Formula	Space group	System	measured	Functional	Volume [Å³ per atom]
1T-HfS2	P-3m1	+1.5% biaxial strain in the (0001) plane	-	LDA	21.1
CoNiRu	P3m1	-	-	MACE-MPA-0 (machine-learned potential)	12.2
skutterudite Ru4CeP12	-	under 4 GPa	-	LDA	14.6
ordered In0.5Al0.5P	P3m1	-	-	MACE-MPA-0 (machine-learned potential)	23.5
Pb5STe4	I4/mmm	+1.5% uniaxial strain along [100]	-	GFN1-xTB (tight binding)	28.7
Fe2Co3Cu3	P4mm	+1.2% biaxial strain in the (001) plane	-	PBE	11.6
In3Ga2AlSb6	Cm	-	-	PBEsol	31.7
CrNbP	Pnma	-	-	PBE	13.7
SnMgO2	Imma	-	-	SevenNet-0+D3(BJ) (machine-learned potential)	16.5
NiRu	R-3m	-	-	LDA	11.8
3C-GaP	-	-	volume 20.24 Å³/atom (diffraction)	PBE	21.0
ordered TiNiGe0.5Si0.5	P2_1/m	-	-	LDA	12.7
wurtzite LiF	P6_3mc	-	LiF (Fm-3m): volume 8.17 Å³/atom (diffraction)	r²SCAN	9.8
VCo2PdSi2	P21/m	-	-	PBE	12.4
D022 Al3Ta	I4/mmm	-	volume 15.75 Å³/atom (293 K, diffraction)	SevenNet-0 (machine-learned potential)	16.0
La2Au3Sb	Pmm2	-	-	PET-MAD-S 1.6 (machine-learned potential)	25.6